| formula | symmetry | case | theory | result | experiment |
|---|---|---|---|---|---|
| orthorhombic bismuth oxide iodate (BiO(IO3)) | Pca21 | - | HSE | calculated least direct gap 3.87 eV; calculated band gap with spin-orbit coupling 3.34 eV | optical gap 3.13 eV (orthorhombic, powder, 298 K, indirect, UV-vis diffuse reflectance) |
| Li20Al4H7F25 | Cm | - | r²SCAN | shear modulus 31 GPa; Young's modulus 76 GPa | - |
| monoclinic NiTe3 | P2/m | (001)-oriented surface, ISPIN = 1 | r²SCAN+rVV10 | surface energy 0.32 J/m2 | - |
| rhombohedral Zr4W3Re5 | R-3m | - | r²SCAN | density 14.36 g/cm³; energy above competing phases 12 meV/atom; cohesive energy 7.34 eV/atom; states at Fermi level 0.78 per eV per atom | - |
| cubic Ni8O7 | Fm-3m | - | r²SCAN | largest atomic moment 1.57 μB; magnetisation 0.00 T; lead of parallel spins over the best other order -161 meV per magnetic atom | - |
| MgAlSnN3 | Cc | - | HSE | volume 12.6 Å³/atom | - |
| orthorhombic LaZn2AlSi | Imm2 | - | r²SCAN+rVV10 | volume 18.9 Å³/atom | - |
| triclinic V2Mo2O11 | P1 | (1-10)-oriented surface | band alignment in G0W0 (on r²SCAN's bands) | ionisation energy by G0W0 8.84 eV; electron affinity by G0W0 at the most stable face 6.08 eV | - |
| Zr5In4 | I4/mmm | - | r²SCAN | bulk modulus 98 GPa | - |
| hexagonal Rh3Sn | P63/mmc | - | r²SCAN | net magnetic moment 0.00 μB/atom | - |
| Zn2BeTe3 | Cc | (010) surface, slab: large | the study of adsorption in HSE06+D4 (starting from r²SCAN+rVV10's structures) | adsorption energy of H2O by HSE06+D4 -1.15 eV | - |
| hexagonal Mg4ZrS5 | P63/mmc | - | r²SCAN | calculated band gap 0.68 eV | - |
| tetragonal SrMgSi | P4/nmm | - | r²SCAN | shear modulus 34 GPa; Young's modulus 82 GPa | - |
| cubic Ir4Zn3Ga | Im-3m | - | r²SCAN | volume 13.6 Å³/atom | - |
| 2H-tantalum(IV) sulfide | - | (0001)-oriented surface | r²SCAN+D4 | surface energy 0.14 J/m2 | - |
| Ca5V3O13 | P-3 | - | r²SCAN+U | bulk modulus 62 GPa | - |
| cubic MgPdTe | F-43m | (210)-oriented surface | r²SCAN | surface energy 0.70 J/m2 | - |
| orthorhombic lanthanum indate | Pnma | - | HSEsol | volume 13.7 Å³/atom | volume 13.97 Å³/atom (295 K, diffraction) |
| cubic Ag3VSe4 | P-43m | - | r²SCAN | formation energy -0.39 eV/atom | - |
| orthorhombic zinc selenite (ZnSeO3) | Pnma | - | r²SCAN+rVV10 | bulk modulus 105 GPa | - |
| tetragonal ZrTaRu2 | P4/mmm | - | r²SCAN | formation energy -0.52 eV/atom | - |
| Ni5Al6 | Immm | - | r²SCAN | density 5.50 g/cm³; energy above competing phases 24 meV/atom; cohesive energy 4.71 eV/atom; states at Fermi level 0.41 per eV per atom | - |
| hexagonal Hf3Pb2B4 | P-6m2 | - | GGA-PBEsol | formation energy -0.69 eV/atom | - |
| triclinic Ag15Cd8ZnGe7BSe32 | P1 | - | GGA-PBEsol | formation energy -0.24 eV/atom | - |
| monoclinic La2ScGaO6 | P21/c | - | HSE | calculated least direct gap 6.15 eV; calculated band gap with spin-orbit coupling 6.15 eV | - |
| tetragonal CdBeO2 | I-42d | - | G₀W₀@r²SCAN (with r²SCAN's spin-orbit coupling added) | calculated least direct gap by G0W0 with spin-orbit coupling 3.49 eV; calculated excess of the least direct gap over the band gap by G0W0 with spin-orbit coupling 0.12 eV | - |
| tetragonal CrNbMo2O10 | P4/n | - | r²SCAN+U | formation energy -2.20 eV/atom | - |
| BaLa2O4 | R-3m | - | r²SCAN+rVV10 | density 6.45 g/cm³; energy above competing phases 15 meV/atom; cohesive energy 6.63 eV/atom | - |
| Mo3Te3I | R-3 | - | r²SCAN | bulk modulus 37 GPa | - |
| rhombohedral RhOs3Te8 | R-3 | (10-11)-oriented surface | r²SCAN | surface energy 0.90 J/m2 | - |
| orthorhombic RbB4CN3 | Pmma | - | HSE | calculated least direct gap 2.54 eV; calculated band gap with spin-orbit coupling 2.01 eV | - |
| Pt2CoAl | P4/mmm | (111) surface | r²SCAN | surface energy 1.72 J/m2 | - |